Task: estimate the PBE result for AlCu<sub>2</sub>Pt (P2/m).
Answer: energy of formation -0.41 eV/atom

Q: What does PBE give for Al<sub>2</sub>InP<sub>3</sub> (Cmc2<sub>1</sub>) (under biaxial strain of -2.25% in the (001) plane)?
A: The volume is 21.7 Å³/atom.

Q: What does rVV10 give for P<sub>2</sub>SiSr (P3m1) (remark: without LO-TO splitting)?
A: The top optical phonon is 538 cm-1.

Q: What does HSE06@PBE give for CdMgTe<sub>2</sub> (P3m1) (under biaxial strain of +0.8% in the (0001) plane)?
A: The computed smallest direct gap is 2.079 eV.

Q: What does PET-OMat-S (machine-learned potential) give for Al<sub>4</sub>Co<sub>6</sub>TaZr (Pmm2)?
A: The energy of formation is -0.46 eV/atom.

Q: What does r²SCAN+rVV10 give for W2GeSi3 (Amm2) (remark: doubtful: the k-mesh, or the interpolation on it, may be too coarse)?
A: The density of states within about 0.2 eV of the Fermi level is 0.092 states/eV per atom.

Q: What does SevenNet-l3i5+D3(BJ) (machine-learned potential) give for NaMn2InTe4 (I-42m)?
A: The volume is 33.5 Å³/atom.

Q: What does PBE give for AgAlCu (R3m)?
A: The mean Fermi velocity is 9.625 10⁵ m/s.

Q: What does SevenNet-0 (machine-learned potential) give for Co<sub>3</sub>Mn (P-6m2)?
A: The bulk modulus is 209 GPa.

Task: estimate the CHGNet 0.3.0 (machine-learned potential) result for hexagonal lanthanum(III) bromide (under biaxial strain of +1.2% in the (0001) plane).
Answer: energy relative to the unstrained cell 0.445 meV/atom and mean in-plane stress, positive in tension 0.176 GPa

Task: estimate the PBE result for Al<sub>2</sub>CaHfO<sub>6</sub> (Imm2).
Answer: hole mass (harmonic mean over directions) 1.186 m_e

Q: What does HSE06 give for a nanosheet of VOBr (vanadium(III) oxybromide) (in-plane strain: +0.75%, biaxial)?
A: The net moment is 0.67 μB/atom.

Task: estimate the PBEsol result for CrHfMo<sub>2</sub> (P2/m) (strained +1.12% in shear between [010] and [100]).
Answer: mean distance to the nearest neighbour 2.641 Å, shortest distance from Mo to its first shell of neighbours 2.623 Å and longest distance from Mo to its first shell of neighbours 3.289 Å

Q: What does HSE06 give for AlAs<sub>4</sub>GaIn<sub>2</sub> (Pm) (under biaxial strain of +3% in the (100) plane)?
A: The computed band gap is 0.49 eV.

Task: estimate the PW91 result for a sheet of NiBi2S2Te2 (remark: doubtful).
Answer: ionization energy 4.75 eV

Task: estimate the PBEsol result for cubic mercuric telluride (F-43m).
Answer: volume 34.6 Å³/atom
Experimentally, it has a volume of 33.85 Å³/atom (diffraction).